DFT results

Q: What does DFT (PBE) give for AlB2-type ZrB2 (space group P6/mmm)?
A: The density of states within about 0.2 eV of the Fermi level is 0.105 states/eV per atom, the Drude plasma energy (mean over directions) is 4.394 eV, the Drude plasma energy (in the basal plane) is 4.455 eV, the Drude plasma energy (along c) is 4.270 eV, the resistivity times mean free path, ρλ (mean over directions) is 23.09 10⁻¹⁶ Ω m² and the resistivity times mean free path, ρλ (in the basal plane) is 22.47 10⁻¹⁶ Ω m².

Task: estimate the DFT (PBEsol) result for LiGaS2 (space group P3m1).
Answer: electron effective mass 0.19 m_e

Task: estimate the DFT-LDA result for t-selenium ((0001) biaxial strain, ε = +2%).
Answer: energy relative to the unstrained cell 1.636 meV/atom and mean in-plane stress, positive in tension 0.809 GPa

Q: What does SCAN give for Ti3NbO8 (space group P-4m2) (remark: doubtful: it includes the strain energy of another functional's geometry)?
A: The formation energy is -3.08 eV/atom.

Task: estimate the DFT (PBEsol) result for B5P3As2 (space group R3m) (-3% uniaxial deformation along [0001]).
Answer: lowest optical phonon at the zone centre (negative if imaginary) 106.2 cm⁻¹, mean electronic relative permittivity 9.570, long-wavelength refractive index (mean over directions) 3.094 and birefringence (extraordinary less ordinary index) -0.048

Task: estimate the DFT (PBEsol) result for NiAg3In8 (space group C2) (-0.5% uniaxial deformation along [001]).
Answer: longest distance from In to its first shell of neighbours 3.754 Å and mean transverse strain 0.207 %

Task: estimate the DFT (PBEsol) result for beta-lithium antimonide.
Answer: bulk modulus 34 GPa

Q: What does DFT (PBE) give for Cs3ZnCl5 (space group I4/mcm)?
A: The electron effective mass is 0.43 m_e.

Task: estimate the optB88-vdW result for Ti2Pt2GeSi (space group R3m) ((0001) biaxial strain, ε = -0.8%) (remark: doubtful: it includes the strain energy of another functional's geometry).
Answer: energy relative to the unstrained cell 2.414 meV/atom

Task: estimate the r2SCAN meta-GGA result for TiTaCoAl3 (space group Amm2) (+1.5% biaxial strain in the (010) plane).
Answer: lattice constant a 4.006 Å, lattice constant b 3.629 Å, lattice constant c 12.32 Å, density 6.835 g/cm³, mean distance to the nearest neighbour 2.634 Å and shortest distance from Ta to its first shell of neighbours 2.727 Å

Q: What does HSE06 hybrid DFT give for Si2GeO6 (space group C2) ((001) biaxial strain, ε = -3%)?
A: The calculated smallest direct gap is 6.699 eV.

Task: estimate the DFT-LDA result for TiNb2N3 (space group P4/mmm) (shear strain of +3.38% between the [110] and [001] directions).
Answer: density of states within about 0.4 eV of the Fermi level 0.463 states/eV per atom

Q: What does rVV10 give for PtNi4 (space group R-3m) ((0001) biaxial strain, ε = +1%)?
A: The density of states within about 0.2 eV of the Fermi level is 1.625 states/eV per atom, the spin polarisation near the Fermi level is -76.85 % and the largest spin moment on one atom is 0.750 μB.

Task: estimate the DFT (PBEsol) result for rock salt calcium oxide.
Answer: density 3.419 g/cm³, mean distance to the nearest neighbour 2.388 Å, lattice constant a 4.776 Å and mean distance from the O site to its 6 nearest neighbours 2.388 Å
As measured, it has a density of 3.35 g/cm³ (theoretical density) and a = 4.8 Å (cF8).

Task: estimate the PBE+D3(BJ) result for MgSnZn2O4 (space group C2/m).
Answer: formation energy -1.57 eV/atom

Q: What does DFT (PBEsol) give for Mg7PbSe6Te2 (space group Amm2) (+2.4% uniaxial strain along [001])?
A: The lattice constant a is 4.291 Å, the lattice constant b is 17.26 Å, the lattice constant c is 12.67 Å, the density is 3.915 g/cm³, the mean distance to the nearest neighbour is 2.620 Å and the shortest distance from Se to its first shell of neighbours is 2.551 Å.

Q: What does GFN1-xTB (tight binding) give for SnSi3 (space group P-3m1) (-0.5% biaxial strain in the (10-10) plane)?
A: The volume is 24.0 Å³/atom.

Q: What does GFN1-xTB (tight binding) give for SiC (silicon carbide) (space group P63/mmc)?
A: The volume is 9.6 Å³/atom.
In experiments on SiC (51-layer polytype, R3m), the volume is 10.34 Å³/atom (diffraction).

Task: estimate the CHGNet 0.3.0+D3(BJ) (machine-learned potential) result for zinc blende aluminum arsenide (space group F-43m).
Answer: volume 22.5 Å³/atom
When it is measured, the volume is 22.67 Å³/atom (diffraction).

Q: What does DFT (PBE) give for gamma-TiCu (under 6 GPa pressure)?
A: The lattice constant a is 3.078 Å, the lattice constant c is 5.851 Å, the density is 6.676 g/cm³, the mean distance to the nearest neighbour is 2.570 Å, the shortest distance from Cu to its first shell of neighbours is 2.532 Å and the longest distance from Cu to its first shell of neighbours is 3.121 Å.
Experimentally, TiCu (amorphous) at ambient pressure has a density of 6.25 g/cm³. Experimentally, TiCu (B11, P4/nmm) at ambient pressure has a = 3.108 Å.

Q: What does PET-OMAD-S (machine-learned potential) give for B2 ZrRu (space group Pm-3m)?
A: The shear modulus (Hill average) is 77.20 GPa, the Young's modulus (Hill average) is 203.2 GPa, the elastic constant C11 is 331.9 GPa, the elastic constant C12 is 109.8 GPa, the elastic constant C44 is 60.30 GPa and the Poisson's ratio (Hill average) is 0.316.

Task: estimate the DFT (PBEsol) result for rhombohedral Sb (space group R-3m) (at 1.5 GPa).
Answer: change in volume -3.150 %

Task: estimate the PBE0@PBE result for Sn3ZnO4 (space group Pmm2) ((001) biaxial strain, ε = +3%).
Answer: calculated smallest direct gap 3.194 eV

Task: estimate the DFT (PBEsol) result for PdRu (space group P4/mmm).
Answer: volume 13.9 Å³/atom

Q: What does DFT-LDA give for GeSi5N8 (space group I-4) (-1.5% uniaxial deformation along [110])?
A: The lattice constant c is 6.575 Å, the density is 3.990 g/cm³, the mean distance to the nearest neighbour is 1.736 Å, the shortest distance from Ge to its first shell of neighbours is 1.818 Å, the longest distance from Ge to its first shell of neighbours is 1.822 Å and the mean transverse strain is 0.403 %.

Task: estimate the rev-vdW-DF2 result for ZrSnSSe3 (space group P3m1).
Answer: calculated band gap 0.41 eV

Task: estimate the PBE+U result for post-spinel NaMn2O4.
Answer: magnetic moment 1.00 μB/atom

Task: estimate the r2SCAN meta-GGA result for TmNiAs (space group F-43m).
Answer: volume 18.2 Å³/atom

Q: What does SevenNet-l3i5 (machine-learned potential) give for Li3VTe3S (space group R3m)?
A: The volume is 29.9 Å³/atom.

Task: estimate the SevenNet-0 (machine-learned potential) result for HfZr2SiO8 (space group I-4).
Answer: formation energy -3.25 eV/atom

Q: What does DFT-LDA give for Ta2Cr3NbC6 (space group Pmmm) (+0.75% uniaxial deformation along [010])?
A: The magnetic moment is 0.39 μB/atom.

Q: What does GFN1-xTB (tight binding) give for rutile-type ruthenium dioxide ((001)-plane biaxial strain: +2%, cell clamped out of plane)?
A: The energy relative to the unstrained cell is 9.987 meV/atom and the mean in-plane stress, positive in tension is 6.933 GPa.